compound & method & cell volume per atom [Å3/atom] & expt. \\
\hline
melilite-type Na2LiBe2F7 & r2SCAN+rVV10 & 11.1 & volume = 11.63 Å³/atom (diffraction) \\